Compound & Space group & System & experiment & Method & Result \\
\hline
In7AlO12 & P21/c & no spin & - & r²SCAN & calculated band-gap energy 1.75 eV \\
CaGa2Te4 & R-3m & - & - & HSE06+D3 & calculated minimum direct energy gap 0.27 eV; D_calc 5.28 g cm⁻³; energy above the convex hull of competing phases 103 meV/atom \\
Ru2TiSn & I4/mmm & - & - & r2SCAN+rVV10 & formation energy per atom -0.63 eV atom⁻¹ \\
Ru4Os5Ga3Al3Si9 & P-1 & - & - & r²SCAN & bulk modulus B_0 210 GPa \\
TaZn3 & Pm-3m & - & - & r2SCAN+rVV10 & a-axis plasma frequency 4.91 eV; plasma frequency along the b axis 4.91 eV; plasma frequency for light polarized along c 4.91 eV; largest principal plasma frequency 4.91 eV \\
CsSb2O6 & Fd-3m & - & - & r2SCAN+rVV10 & formation energy per atom -1.57 eV atom⁻¹ \\
Cs4Zn2SnGeTe8 & Cc & - & - & r2SCAN+rVV10 & average volume per atom 40.0 Å^3/atom \\
ordered FeSe1.5S0.5 & Pmn21 & - & - & r2SCAN+rVV10 & D_calc 6.78 g cm⁻³; energy above the convex hull of competing phases 21 meV/atom; cohesive energy per atom 3.88 eV atom⁻¹ \\
ScCuSn & F-43m & - & - & HSE & total magnetic moment per atom 0.00 μ_B/atom \\
SrLaFe9Pt3InSb36 & P3 & temperature: 300 & - & r²SCAN & four-phonon contribution to the total scattering rate of heat-carrying phonons at 300 K (BTE, r2SCAN) 18.0 %; phonon mean free path at which the normalized cumulative κ_L reaches 0.5 (BTE with r2SCAN, T = 300 K) 20.7 nm \\
PbHfO3 & R3c & - & PbHfO3 (Pbam): volume 14.12 Å³/atom (diffraction) & r2SCAN+rVV10 & average volume per atom 14.0 Å^3/atom \\
W3Te4Se2 & C2/c & temperature: 900, bands: hse06, carriers: electrons, doping: 19 & - & AMSET without the carriers' screening of phonons (r2SCAN's bands fitted to HSE06's, with spin-orbit coupling) & μ_n at 900 K from AMSET 82 cm²/(V s); electron drift mobility along the second-best axis at T = 900 K from AMSET 94 cm²/(V s); Fröhlich scattering fraction for electrons in the impurity-free crystal at 900 K 72 %; Fröhlich scattering rate for electrons in the pristine material at 900 K 16.5 per ps; AMSET-calculated mobility at 900 K for an electron concentration of 10¹⁹ cm⁻³ 48 cm²/(V s); σ (AMSET, n_e = 10¹⁹ cm⁻³, T = 900 K) 76 S/cm \\
V6RhGa & Pm-3 & spin-orbit: if heavy & - & r2SCAN with the coupling to phonons & Sommerfeld constant from r2SCAN with any spin-orbit coupling correction included 30.01 mJ/(mol K²) \\
KGaSnSi4P2 & P3m1 & - & - & r2SCAN+rVV10 & formation energy per atom -0.19 eV atom⁻¹ \\
NiGaAlO4 & P4122 & - & - & r2SCAN+U+rVV10 & total magnetic moment per atom 0.00 μ_B/atom \\
CaPb4Te5 & I4/m & - & - & r2SCAN+rVV10 & D_calc 7.39 g cm⁻³; energy above the convex hull of competing phases 9 meV/atom; cohesive energy per atom 3.48 eV atom⁻¹ \\
Cu2ZnSiTe4 & I-4 & - & Cu2ZnSiTe4 (stannite, I-42m): density 5.77 g/cm³ (300 K, X-ray) & r²SCAN & D_calc 5.71 g cm⁻³; energy above the convex hull of competing phases 9 meV/atom; cohesive energy per atom 3.11 eV atom⁻¹ \\
PaGe & C2/m & - & - & r²SCAN & D_calc 10.83 g cm⁻³; energy above the convex hull of competing phases 85 meV/atom; cohesive energy per atom 5.59 eV atom⁻¹; DOS at the Fermi level 1.19 per eV per atom \\
Cu3TeSe2 & Imm2 & - & - & r²SCAN & bulk modulus B_0 72 GPa \\
(311) spinel MgSc2S4 surface & - & - & - & r2SCAN+rVV10 & surface energy γ 0.94 J m-2 \\
LiAlSi7As2 & P-3m1 & - & - & r²SCAN & average volume per atom 20.8 Å^3/atom \\
CoSnTa2O8 & P-421m & - & - & r2SCAN+U & calculated band-gap energy 2.95 eV \\
TiNbO4 & I41md & gap: HSE06, wavelength: 589, thickness: 500 & - & an independent-particle absorption spectrum (r2SCAN+U, shifted to HSE06's gap) & calculated blueshift of the optical absorption onset from the electronic band gap 0.23 eV; index of refraction n for 589 nm light 3.18; Δn(589 nm) 1.537 \\
Tl2Nb2O7 & I212121 & - & - & SCAN & formation energy per atom -2.13 eV atom⁻¹ \\